Simulation summary

PBEsol+D3 run on In4Se3S (space group Cm) finished: calculated band gap E_g = 0.44 eV
r2SCAN run on modified-fluorite ruthenium dioxide finished: Voigt-Reuss-Hill Poisson ratio ν_VRH = 0.275, polycrystalline longitudinal elastic wave velocity v_l = 8.259 km/s, polycrystalline shear wave velocity = 4.603 km/s, Debye temperature from elastic constants = 722.1 K; vs experimental value: RuO2 (P42/mnm): Debye temperature = 587 K (single crystal, calorimetric, T^3 term of specific heat)
PBEsol run on CsMnCl3 (space group R-3m), +3% uniaxial strain along [1-100], other dimensions held (remark: not the ground state) finished: maximum local spin moment = 4.428 μ_B, strain energy = 2.232 meV per atom, tension-positive uniaxial stress = 0.978 GPa
MACE-MPA-0 (machine-learned potential) run on ordered SrHf0.5Ti0.5O3 (space group Pmm2, #25) finished: volume per atom = 13.4 Å^3/atom
PET-OMat-S+D3(BJ) (machine-learned potential) run on Rb2Pd3Se4 (space group Fddd, #70), -0.5% uniaxial strain along [010] finished: volume per atom = 26.2 Å^3/atom
PBE run on ordered W0.5Mo0.5CoAl2 (space group Pmm2, #25), -1% biaxial strain in the (001) plane (remark: not the ground state) finished: net spin moment = 0.13 Bohr magnetons per atom
GFN1-xTB (tight binding) run on ordered Sn0.5Si0.5 (space group F-43m, #216), -4.5% biaxial strain in the (111) plane, other dimensions held finished: strain energy = 53.53 meV per atom, average in-plane normal stress (+ tensile, − compressive) = -7.768 GPa
PET-OMAD-S (machine-learned potential) run on Pt2Si (diplatinum silicide) (space group I4/mmm, #139), -0.5% biaxial strain in the (001) plane finished: softest optical mode frequency at q = 0 (negative if unstable) = 156.1 cm⁻¹
Stillinger-Weber (force field) run on CdHg2S3 (space group Cm, #8), -3% biaxial strain in the (100) plane finished: volume per atom = 24.1 Å^3/atom
rSCAN run on FeCoPtNi (space group Pmmm, #47), +1.6% uniaxial strain along [001] finished: net spin moment = 1.48 Bohr magnetons per atom; vs experimental value: unstrained FeCoPtNi (alloy, Fm-3m): saturation moment per atom = 1.452 μB (50 K, isothermal magnetization)
r2SCAN run on LiNbO3 (space group Pna21) (remark: doubtful: it includes the strain energy of another functional's geometry) finished: heat of formation = -2.68 eV per atom; vs experimental value: LiNbO3 (hexagonal, R3c): formation enthalpy = -1365.2 kJ/mol (298 K)
PBE run on PbHfO2S (space group P4/mmm, #123), at 9 GPa finished: volumetric strain = -6.695 %
HSE06 run on Mg2SiSe6S, two-dimensional (2D) nanosheet, +1.5% biaxial strain in its plane (remark: doubtful: the cells may differ in a second way, such as a distortion that only some of them made, so their differences needn't come from the stated change) finished: ionisation energy = 6.69 eV
PET-OMat-S (machine-learned potential) run on FeMo2 (space group P-3m1, #164), P-3m1 order with 67% unlike pairs finished: bulk modulus = 208 GPa
PBEsol run on GeSiO4 (space group P2/m) finished: volume per atom = 8.6 Å^3/atom
revPBE run on VPtS2Se2 (space group P-3m1) (remark: doubtful: it includes the strain energy of another functional's geometry) finished: heat of formation = -0.39 eV per atom